formula  symmetry  system  method  remark  result  lab value
O9RuSr3TiZr  P3m1  -1.6% axial strain in the [0001] direction  DFT-r2SCAN  -  theoretical energy band gap 0.00 eV  -
GeNiSiTi  Pm  +3% axial strain in the [100] direction  DFT (LDA)  -  average DOS within approximately ±0.2 eV of the Fermi level 0.579 states/eV per atom  -
B2 AlRh  Pm-3m  under 10 GPa pressure  DFT-PBEsol  -  atomic volume 12.7 A^3/atom  -
As4Br3P3  -  atomically thin sheet, uniaxially strained by +1.2% along a shortest lattice vector  DFT-PBEsol  doubtful  VBM depth below vacuum 5.42 eV  -
AlTa  P4/mmm  -  SevenNet-0 (machine-learned potential)  -  bulk modulus B0 184 GPa  -
CuPt-ordered AlAs2Ga  R3m  +1.5% axial strain in the [1-100] direction  PBE+D3(BJ)  -  strain energy per atom 1.724 meV per atom; uniaxial stress (+ tensile, − compressive) 1.628 GPa  -
AuLa  Cmcm  -  DFT-PBEsol  -  atomic volume 26.6 A^3/atom  -
BaO6SrTi2  Imm2  -  DFT (LDA)  doubtful: it includes the strain energy of another functional's geometry  formation energy from the elements -3.50 eV/atom  -
C2Si3  Imm2  under 5 GPa pressure  DFT-PBE  -  average DOS within approximately ±0.2 eV of the Fermi level 0.154 states/eV per atom  -
NiPdGe2  Pmn21  -3% biaxial strain in the (001) plane  DFT-r2SCAN  -  atomic volume 14.4 A^3/atom  -
O6Pb2TiV  P4/mmm  -  TPSS  -  average DOS within approximately ±0.2 eV of the Fermi level 0.205 states/eV per atom; spin polarization near the Fermi level 96.13 %; largest local magnetic moment (spin contribution) 0.969 Bohr magnetons  -
NbSe2  -  atomically thin sheet  rev-vdW-DF2  -  electron work function 5.73 eV  -
In2NTe  Imma  -  MACE-MPA-0 (machine-learned potential)  without LO-TO splitting  highest-frequency Γ mode without LO–TO splitting 457 cm⁻¹  -
Co5Pd3  P-6m2  uniaxial ε_[0001] = +1%, ε⊥ = 0  DFT-PBE  -  theoretical energy band gap 0.00 eV  -
pyrochlore-type In2O7Si2  -  under 6 GPa pressure  DFT-PBEsol  -  atomic volume 9.4 A^3/atom  In2O7Si2 (C2/m) at ambient pressure: volume 11.89 Å³/atom (300 K, diffraction)
AlGa3N4  Imm2  -  PBE+D3(BJ)  doubtful  hole effective mass mh* harmonically averaged over directions 1.677 m_0  -